Simulation summary

When Si3C2Ge (Cm) (-0.75% biaxial strain in the (001) plane) is calculated with GFN1-xTB (tight binding), the energy relative to the unstrained cell is 1.376 meV/atom and the mean in-plane stress, positive in tension is -1.997 GPa. When TiVCN (P4/mmm) is calculated with r2SCAN, the lowest optical phonon at the zone centre (negative if imaginary) is 251.2 cm⁻¹. When SnSi2 (Fm-3m) is calculated with PBEsol, the density is 4.288 g/cm³, the mean distance to the nearest neighbour is 2.802 Å, the lattice constant a is 6.470 Å and the shortest distance from Sn to another atom is 2.802 Å. When Na3SbAs2I2 (Fmm2) is calculated with PBEsol, the volume is 29.6 Å³/atom. When KMgBi (P4/nmm) is calculated with PBEsol+SOC, the volume is 33.2 Å³/atom. When BaHg2PAs (P4mm) is calculated with r2SCAN, the density of states within about 0.2 eV of the Fermi level is 0.102 states/eV per atom. We ran PBEsol on 21R-SiC (-0.5% uniaxial strain along [0001]) and found that its energy relative to the unstrained cell is 0.444 meV/atom and its uniaxial stress, positive in tension is -2.700 GPa. When Y2ScTaO7 (Cmmm) is calculated with mBJ, the calculated band gap is 4.15 eV. When ZnLu2S4 (Fd-3m) is calculated with PW91, the hole mass (harmonic mean over directions) is 0.413 m_e. We ran PBEsol on wurtzite CdSe (+1.6% biaxial strain in the (11-20) plane) and found that its energy relative to the unstrained cell is 2.826 meV/atom and its mean in-plane stress, positive in tension is 1.145 GPa. When IrPd7Ge2Si6 (Pm) is calculated with PBE, the density is 8.460 g/cm³, the mean distance to the nearest neighbour is 2.456 Å, the lattice constant a is 5.668 Å, the lattice constant b is 3.483 Å, the lattice constant c is 12.44 Å and the β of the conventional cell is 90.23 °. When AsTaBr8 (P2/m) (on the lattice of SbTaBr8) is calculated with PBE+D3(BJ), the mean distance to the nearest neighbour is 2.521 Å and the mean distance from the As site to its 6 nearest neighbours is 2.733 Å. When inverse Heusler Mn2CoSi (F-43m) is calculated with PBE, the density of states within about 0.2 eV of the Fermi level is 0.752 states/eV per atom, the mean Fermi velocity is 1.374 10⁵ m/s, the spin polarisation near the Fermi level is 99.55 %, the shear modulus (Hill average) is 101.6 GPa, the Young's modulus (Hill average) is 263.6 GPa and the elastic constant C11 is 290.4 GPa. We ran PBEsol on an ultrathin sheet of SnCrTe3 and found that its calculated band gap is 0.15 eV. We ran AM05 on HfZr3CN3 (Amm2) (-1.2% uniaxial strain along [001]) and found that its density of states within about 0.2 eV of the Fermi level is 0.257 states/eV per atom. We ran SevenNet-l3i5+D3(BJ) (machine-learned potential) on In2SeS (R3m) and found that its bulk modulus is 32 GPa. We ran PBE0 on Rb3K3Ag2O2 (P-4m2) and found that its calculated smallest direct gap is 1.782 eV. When BiOF (Fddd) is calculated with HSE06@PBE, the calculated band gap is 4.23 eV. Experimentally, BiOF (P4/nmm) has a band gap of 3.4 eV. When WMo3O12 (Pm) is calculated with vdW-DF, the calculated smallest direct gap is 2.319 eV. We ran r2SCAN on LaCu5 (P6/mmm) (on the lattice of LaCo5) and found that its density of states within about 0.2 eV of the Fermi level is 0.651 states/eV per atom. We ran rSCAN on SnGe (Pmna) (+1% biaxial strain in the (001) plane) and found that its calculated band gap is 0.00 eV. We ran PBE+D3(BJ) on Hf4SSe7 (Cm) (-2.4% biaxial strain in the (100) plane) and found that its longest distance from Se to its first shell of neighbours is 2.664 Å and its strain normal to the (100) plane is 0.887 %. When TaVNb2O10 (P1) is calculated with HSEsol, the calculated band gap is 2.94 eV. We ran PBEsol on an ultrathin sheet of SnSSe (+1% biaxial strain in its plane) and found that its mean distance to the nearest neighbour is 2.628 Å, its height between the outermost atoms is 3.212 Å, its shortest distance from Sn to its first shell of neighbours is 2.590 Å and its longest distance from Sn to its first shell of neighbours is 2.701 Å. We ran LDA on Ge2SiN4 (Pm) (-1% uniaxial strain along [010]) and found that its volume is 11.4 Å³/atom. We ran PBEsol on EuGeN2 (P3m1) (-1% biaxial strain in the (0001) plane) and found that its lattice constant a is 3.438 Å, its lattice constant c is 5.942 Å, its density is 6.895 g/cm³, its mean distance to the nearest neighbour is 1.983 Å, its shortest distance from Eu to its first shell of neighbours is 2.253 Å and its longest distance from Eu to its first shell of neighbours is 2.499 Å. We ran HSE06 on cubic LiNbO3 and found that its calculated band gap is 2.96 eV. In experiments on LiNbO3 (R3c), the optical gap is 3.78 eV (single crystal, indirect, non-reduced crystal, optical absorption). We ran PBE on AuHgSn8 (C222) (+1.6% uniaxial strain along [100]) and found that its lattice constant a is 6.863 Å, its lattice constant b is 11.95 Å, its lattice constant c is 6.695 Å, its density is 8.147 g/cm³, its mean distance to the nearest neighbour is 2.934 Å and its shortest distance from Hg to its first shell of neighbours is 3.013 Å. We ran r2SCANh on Cu2InScO4 (P-3m1) and found that its calculated smallest direct gap is 2.395 eV. When W3MoO12 (P4) (-1.5% biaxial strain in the (001) plane) is calculated with PBE, the lowest optical phonon at the zone centre (negative if imaginary) is -179.8 cm⁻¹. We ran MACE-MPA-0 (machine-learned potential) on fluorite-type PtAl2 and found that its formation energy is -0.90 eV/atom. Experimentally, PtAl2 (Fm-3m) has a formation enthalpy of -252 kJ/mol (quoted from the de Boer and Pretorius compilations). We ran PBE on ZrSiC2 (Cm) (at 3 GPa) (remark: doubtful: the gap is so narrow that the bands may be inverted) and found that its hole mass (harmonic mean over directions) is 1.678 m_e.